DFT results

r2SCAN+rVV10 predicts that NiMn2Te4 (space group P2_1/c, No. 14) has a ΔHf of -0.3 eV atom⁻¹. DFT (r2SCAN) gives NiAl2ZrN4 (space group Pmm2, No. 25) a ΔHf of -1.0 eV atom⁻¹. When RbPO3 (P21/c) is measured, the formation enthalpy is -1237 kJ/mol (298.15 K, National Bureau of Standards evaluation of decomposition pressures). DFT (r2SCAN) gives rubidium metaphosphate (space group R3m, No. 160) a ΔHf of -2.2 eV atom⁻¹. DFT (r2SCAN) gives Ti3RuO8 (space group Immm) a ΔHf of -2.7 eV atom⁻¹. DFT (r2SCAN) predicts that Y2Mn3Ru3Al2B2 (space group Cm, No. 8) has a ΔHf of -0.4 eV atom⁻¹. r2SCAN+rVV10 predicts that YReNSeF2 (space group P-1, No. 2) has a ΔHf of -2.3 eV atom⁻¹. r2SCAN+rVV10 predicts that ZrWSe4 (space group P2_1/m, No. 11) has a ΔHf of -1.0 eV atom⁻¹. r2SCAN+rVV10 predicts that Cu4AuPO4 (space group P-1) has a ΔHf of -1.1 eV atom⁻¹. DFT (r2SCAN) predicts that In5Si2 (space group P-3m1, No. 164) has a ΔHf of 0.2 eV atom⁻¹. DFT (r2SCAN) predicts that La2HfO4 (space group R-3m, No. 166) has a ΔHf of -3.4 eV atom⁻¹. DFT (r2SCAN) gives MnCoGe2 (space group P2_1, No. 4) a ΔHf of 0.0 eV atom⁻¹. DFT (r2SCAN) predicts that KLaAg6Sc3TaO12 (space group P312) has a ΔHf of -2.2 eV atom⁻¹. r2SCAN+U gives Ru2VO6 (space group P2_1/c, No. 14) a ΔHf of -1.7 eV atom⁻¹. DFT (r2SCAN) gives Cu3GaSe3 (space group Cm, No. 8) a ΔHf of -0.3 eV atom⁻¹. hybrid DFT (HSE06) gives Na2BaTc2O3(PO4)2 (space group R32, No. 155) a ΔHf of -2.2 eV atom⁻¹. DFT (r2SCAN) gives ZrFe4Be8 (space group I4/mmm) a ΔHf of 0.0 eV atom⁻¹. r2SCAN+rVV10 gives Ag3SbO3 (space group C2/m, No. 12) a ΔHf of -0.8 eV atom⁻¹. r2SCAN+rVV10 predicts that Hf2MoO7 (space group P-1, No. 2) has a ΔHf of -3.1 eV atom⁻¹. DFT (r2SCAN) predicts that Sr5O4 (space group R-3m, No. 166) has a ΔHf of -2.6 eV atom⁻¹. r2SCAN+rVV10 predicts that LaRuF7 (space group P2_1/c, No. 14) has a ΔHf of -3.1 eV atom⁻¹. r2SCAN+U predicts that BeMnCrO4 (space group P2_1/c, No. 14) has a ΔHf of -2.4 eV atom⁻¹. r2SCAN+rVV10 gives barium zirconium borate (space group R-3c, No. 167) a ΔHf of -3.2 eV atom⁻¹. DFT (r2SCAN) predicts that Mn3Zn2Ge5 (space group Cmcm) has a ΔHf of 0.0 eV atom⁻¹. DFT (r2SCAN) predicts that Ba5B29O4 (space group C2, No. 5) has a ΔHf of -0.9 eV atom⁻¹.